Compound; Symmetry; Case; Method; Remark; Result; experiment
rhombohedral CdAl4As4S; R3m; biaxially strained by +0.75% in the (0001) plane; PET-MAD-S 1.6 (machine-learned potential); -; "mean lattice thermal conductivity at 300 K 19.83 W/(m K); lattice thermal conductivity across the c axis at 300 K 25.79 W/(m K); mean lattice thermal conductivity at 300 K with a single isotope of each element 20.11 W/(m K)"; -
zinc-blende lithium fluoride; -; -; HSE; -; volume 10.0 Å³/atom; LiF (Fm-3m): volume = 8.17 Å³/atom (diffraction)
tetragonal ordered CaZr0.5Ti0.5N2; P4mm; -; GGA-PBEsol; doubtful: two programs disagree under PBEsol; static dielectric constant 48.9; -
tetragonal MgZn2WN4; I-42m; -; GGA-PBEsol; doubtful; hole mass (harmonic mean over directions) 0.883 m_e; -
tetragonal MoSi; P4/nmm; in the MoAl lattice; r²SCAN; -; "density of states within about 0.2 eV of the Fermi level 0.304 states/eV per atom; mean Fermi velocity 4.029 10⁵ m/s"; -
tetragonal Na2MgSnSe4; I-4; under an applied pressure of 2 GPa; r²SCAN; -; volume 26.6 Å³/atom; -
cubic ordered PdIn0.5Al0.5; Fm-3m; -; SevenNet-0 (machine-learned potential); without LO-TO splitting; highest zone-center phonon frequency 176 cm-1; -
GaAlB2N4; R3m; +1% biaxial strain in the (0001) plane, other dimensions held; rev-vdW-DF2; -; theoretical band gap 2.88 eV; -